With r²SCAN, we obtain for Ta2Zn (space group Fmmm) a DOS within ~0.2 eV of E_F of 0.692 states/eV per atom and a ⟨v_F⟩ of 4.669 10⁵ m/s.
Calculations on Ti₂W₃Ni (space group No. 5) (external pressure of 4 GPa) with HSE06 yield a cell volume per atom of 15 Å³ per atom.
Calculations on MgSbSe₂I (space group No. 12) with HSE06 yield a cell volume per atom of 28 Å³ per atom.
With PBEsol, we obtain for Ta2WGe2 (space group P4/mbm) a second-order elastic constant C33 of 283.8 GPa, a second-order elastic constant C44 of 138.0 GPa, a VRH Poisson's ratio of 0.293, a polycrystalline P-wave velocity of 4.977 km/s, a transverse sound velocity v_t of the polycrystalline aggregate of 2.693 km/s and a Debye temperature Θ_D from the average sound velocity of 356.2 K.
Calculations on Ge₂PbS₃ (space group No. 164) with PBEsol yield a ΔE_f of -0.3 eV per atom.
With PBEsol, we obtain for YAgAl (space group No. 12) a cell volume per atom of 21 Å³ per atom.
Calculations on MnPt₆In (space group No. 123) (shear strain of +3.6% between the [110] and [001] directions) with r²SCAN yield a R at 589 nm of 59.87 %, an optical constant n at 589 nm of 3.407, an optical extinction coefficient at a wavelength of 589 nm of 3.813, an optical constant n at 193 nm of 1.623 and an optical extinction coefficient at a wavelength of 193 nm of 1.742.
Calculations on TiZrTaSe₆ (space group No. 156) with HSE06 yield a computed E_g of 0.0 eV.
With r²SCAN, we obtain for Zr₅Ni₃ (space group No. 123) a ΔE_f of -0.3 eV per atom.
With PET-OMAD-S (machine-learned potential), we obtain for HfNbCSn (space group P-3m1) a G_VRH of 79.11 GPa, a Young's modulus (Voigt–Reuss–Hill average) of 200.4 GPa, a second-order elastic constant C11 of 234.6 GPa, a second-order elastic constant C12 of 82.57 GPa, a second-order elastic constant C13 of 105.5 GPa and a second-order elastic constant C33 of 230.8 GPa.
With PBEsol, we obtain for VRu2TiN4 (space group P3m1) a cell volume per atom of 9 Å³ per atom.
Calculations on hexagonal FeGe with MACE-MPA-0 (machine-learned potential) yield a ΔE_f of -0.1 eV per atom.
Calculations on Sc₂RuAu (space group No. 225) with HSE06 yield a DOS within ~0.2 eV of E_F of 0.468 states/eV per atom and a ⟨v_F⟩ of 7.126 10⁵ m/s.
Calculations on CrCo₂ (space group No. 8) (external pressure of 12 GPa) with PBEsol+DMFT yield a computed E_g of 0.0 eV.
With HSE06, we obtain for CdCrF₆ (space group No. 148) a cell volume per atom of 15 Å³ per atom. Experiment gives it a volume of 13.42 Å³/atom (diffraction).
Calculations on Au₄Sn₂BiSb (space group No. 119) with AM05 (remark: doubtful: it includes the strain energy of another functional's geometry) yield a ΔE_f of -0.1 eV per atom.
Calculations on MnFe₂Ni (space group No. 123) (ε_biax = +1.6% in the (001) plane) with PBEsol+DMFT yield a largest paramagnetic-state d-shell local moment at long times of 1.168 μ_B, a largest instantaneous d-shell magnetic moment of 2.214 μ_B and a quasiparticle mass enhancement of 2.442.
Calculations on Pd₅Ag₂Cu₂Sn₃ (space group No. 44) (-1.2% uniaxial strain parallel to [001]) with PET-OMat-S (machine-learned potential) yield a cell volume per atom of 17 Å³ per atom.
With PBEsol, we obtain for PdPbS (space group No. 29) a cell volume per atom of 20 Å³ per atom.
Calculations on AgC₂N₃ (space group No. 62) (external pressure of 8 GPa) with PBEsol yield an effective mass of electrons of 0.63 m_e.
Calculations on VMoN₂ (space group No. 187) with HSE06 yield a cell volume per atom of 9 Å³ per atom.
Calculations on Pb6Cd4Se4TeS5 (space group Pm) (-1.5% uniaxial strain along [100]) with SevenNet-0 (machine-learned potential) yield a cell volume per atom of 27 Å³ per atom.
With LDA, we obtain for Mg2Y3 (space group P4/mmm) (at 6 GPa) (remark: doubtful) an optical constant n at 589 nm of 2.977 and an optical constant n at 193 nm of 1.088.
With r2SCAN-L, we obtain for Ti₃GaC (space group No. 221) (ε_biax = -1.5% in the (001) plane) a cell volume per atom of 14 Å³ per atom.